crystal, symmetry, system, measured, functional, calculated minimum direct band gap [eV]
CdSnO2, P4mm, at 0.5 GPa, -, HSE06@PBE, 1.496
Pb2AsI, Amm2, at 3 GPa, -, GLLB-SC, 0.734
MgZnSe2, Pmc2_1, -, -, r²SCAN, 2.502
cubic hafnium dioxide, Fm-3m, -, HfO2 (phase not stated): smallest direct gap 5.9 eV, GW (G0W0 from PBEsol), 5.346
wurtzite magnesia, -, -2% (10-10) biaxial strain, "unstrained MgO (rock-salt, Fm-3m): band gap 8.0 eV (approximate value)", HSE06@PBE, 5.023
InGa3Se4, P3m1, -, -, r²SCAN+D3(BJ), 1.054
rutile TiO2, P42/mnm, -1% biaxial strain in the (001) plane, "unstrained TiO2 (rutile, P42/mnm): smallest direct gap 3.2 eV", HSEsol, 3.290
Al2SbBr, Cm, -, -, HSE06@PBE, 0.750
CdMg4S4Te, R3m, +1% (0001) biaxial strain, -, PBE+D3(BJ), 0.775
HfZr2O6, I4/mmm, -, -, GW (G0W0 from PBEsol), 5.268
SiSe2 (silicon(IV) selenide), P3_121, -1% (0001) biaxial strain, -, PBE0, 3.101
α-gallium(III) nitride, -, -, band gap 3.4 eV (2H), PBE0, 3.783
CsKTeCl6, F-43m, -, -, HSE06, 3.704
LiGaO2, I41/amd, on the lattice of LiInO2, "unstrained LiGaO2 (orthorhombic, Pna21): band gap 5.6 eV", PBE, 1.972
ScGe2SbSe5, P3m1, -, -, PBE0, 1.572
Cu3PS4, Pmn21, -, -, PBE0, 3.061
Mg2AsBr, R3m, -, -, HSE06, 0.821
cubic perovskite strontium zirconium oxide, -, -, -, B3LYP, 5.521
GeSiN2O, P21, -, -, revTPSS, 3.926
TiSi2C3, P6_3mc, -, -, GW (G0W0 from PBE), 1.786
HfZrSn2S8, P3m1, +1.6% biaxial strain in the (0001) plane, -, PBE+D3(BJ), 1.493
MgSnO2, Imma, "ε_[010] = -1.2%, uniaxial", -, HSE06@PBE, 2.459
PbZnO2, P4/nmm, +2% (001) biaxial strain, -, PBE0, 2.669
BAlNP, R3m, -, -, LDA, 1.776
GeS (germanium(II) sulfide), -, "2D sheet, isotropic in-plane strain of +2.4%", -, GLLB-SC, 3.333
LiCuIn2Se4, I-4, -, "LiCuIn2Se4 (alloy, I-42d): band gap 1.5 eV", PBEsol, 0.435
GeSi2N4, I-42d, -, -, PBE0@PBE, 5.469
Ba2BiTaO6, Pmm2, -, "Ba2BiTaO6 (R-3): band gap 3.2 eV (film, 40 nm, optical absorption)", PBE, 2.220
BaSrZrSnO6, F-43m, "ε_[001] = +3%, uniaxial", -, HSE06@PBE, 5.936
InAlN2, P3m1, under +2.4% shear between [1-100] and [0001], "Al0.5In0.5N (alloy, wurtzite, P63mc): optical gap 2.56 eV (film, sputtered on sapphire, degenerate n-type 10^20-10^21 cm-3, Burstein-Moss shifted)", HSE06@PBE, 1.233
HfGeO4 (hafnium germanate), P2_1/c, -, -, revPBE, 2.447
CdI2-type hafnium(IV) selenide, -, "ε_[11-20] = -1.6%, uniaxial", "unstrained HfSe2 (1T, P-3m1): smallest direct gap 2.02 eV (reflectivity)", HSE06@PBE, 2.013